titania (anatase) by MACE-MPA-0 (machine-learned potential) -> volume per atom 11.8 Å^3/atom; vs experimental value: volume 11.17 Å³/atom (diffraction)
monoclinic LuScTaNbO₈ (P2, no. 3) by SevenNet-0 (machine-learned potential) -> volume per atom 12.4 Å^3/atom
orthorhombic PdSeS (Pca2₁, no. 29) by PET-MAD-S 1.6 (machine-learned potential) -> volume per atom 21.1 Å^3/atom
tetragonal Li₄Na₂HgPb (P4/mmm, no. 123) by DFT-PBEsol -> volume per atom 20.5 Å^3/atom
tetragonal PtAu (P4/mmm, no. 123) by EAM (force field) -> volume per atom 16.0 Å^3/atom
K2MgZnF6 (Fm-3m) by r²SCAN+D3(BJ) -> volume per atom 12.8 Å^3/atom
trigonal Cd₂HgS₂Te (P3m1, no. 156) by PET-MAD-S 1.6 (machine-learned potential) -> volume per atom 28.7 Å^3/atom
trigonal InGaN₂ (P3m1, no. 156) by PET-OMat-S (machine-learned potential) -> volume per atom 13.9 Å^3/atom
TiCoGe (P31m) by SevenNet-0 (machine-learned potential) -> volume per atom 13.8 Å^3/atom
orthorhombic ScNbSi₂ (Pmc2₁, no. 26) by PET-OMAD-S (machine-learned potential) -> volume per atom 16.0 Å^3/atom
monoclinic Ge₂BiSb₃Te₈ (Pm, no. 6) by rev-vdW-DF2 -> volume per atom 31.6 Å^3/atom
rhombohedral Au₃PS₃ (R3c, no. 161) by AM05 -> volume per atom 21.0 Å^3/atom
trigonal AlCu₂InO₄ (P-3m1, no. 164) by MACE-MPA-0 (machine-learned potential) -> volume per atom 12.3 Å^3/atom
rhombohedral Sn₂SeS₃ (R-3m, no. 166) by DFT-PBE -> volume per atom 25.4 Å^3/atom
orthorhombic Al₄PAs₃ (Amm2, no. 38) by DFT (LDA) -> volume per atom 21.7 Å^3/atom
rhombohedral Mg₂CdZn₃O₆ (R3, no. 146) by SevenNet-l3i5 (machine-learned potential) -> volume per atom 13.0 Å^3/atom
rhombohedral Ti₄PdPt₃Sn₃Si (R3m, no. 160) by DFT-PBEsol -> volume per atom 18.6 Å^3/atom
orthorhombic Al₂In₂PAs₂Sb (Cmmm, no. 65) by DFT-PBEsol -> volume per atom 21.1 Å^3/atom
InP (indium(III) phosphide) by PBE+D3(BJ) -> volume per atom 25.5 Å^3/atom; vs experimental value: volume 25.41 Å³/atom (diffraction)
kesterite copper zinc tin sulfide by PET-OMAD-S+D3(BJ) (machine-learned potential) -> volume per atom 18.8 Å^3/atom; vs experimental value: volume 20.02 Å³/atom (293 K, diffraction)
trigonal AlBNP (P3m1, no. 156) by revPBE -> volume per atom 11.8 Å^3/atom
CoNiGeSi (P4mm) by DFT (LDA) -> volume per atom 11.6 Å^3/atom
PbCdS2 (R-3m) by PET-MAD-S 1.6 (machine-learned potential) -> volume per atom 23.3 Å^3/atom
orthorhombic AuCuSn₂ (Pnnm, no. 58) by PET-OMat-S (machine-learned potential) -> volume per atom 21.8 Å^3/atom
monoclinic InGa₃As₃Sb (Cm, no. 8) by DFT-PBEsol -> volume per atom 25.5 Å^3/atom
cubic Zr₄H₇O (P-43m, no. 215) by DFT-PBE -> volume per atom 9.6 Å^3/atom
rhombohedral Ca₂N (dicalcium nitride) (R-3m, no. 166) by PET-OMAD-S (machine-learned potential) -> volume per atom 24.8 Å^3/atom; vs experimental value: volume 24.02 Å³/atom (298 K, diffraction)
monoclinic IrCoGeSi (P2₁, no. 4) by PET-OMat-S (machine-learned potential) -> volume per atom 13.3 Å^3/atom
trigonal Pb₃SSeTe (P3m1, no. 156) by DFT-PBEsol -> volume per atom 29.0 Å^3/atom
monoclinic Na₂Be₂O₃ (P2₁/c, no. 14) by MACE-MPA-0+D3(BJ) (machine-learned potential) -> volume per atom 9.0 Å^3/atom
rhombohedral Cd₂SSe (R3m, no. 160) by PET-OMat-S (machine-learned potential) -> volume per atom 28.0 Å^3/atom
tetragonal SnGe₃ (P-4m2, no. 115) by DFT-PBE -> volume per atom 26.9 Å^3/atom